Computed values

compound; space group; case; theory; volume [Å³ per atom]; experimental value
scandium indium nitride (Sc2InN3); I4/mmm; -1% (001) biaxial strain; DFT-PBE; 11.9; -
MnP-type PtSi; -; uniaxial strain ε = +1% along [010]; DFT-PBE; 15.4; unstrained PtSi (Pnma): volume 14.79 Å³/atom (diffraction)
Sn3SiGe4; Cm; -0.5% biaxial strain in the (001) plane; DFT (r2SCAN); 26.7; -
lutetium platinum gallium antimonide (Lu2Pt8GaSb); R3m; -; DFT-PBE; 18.3; -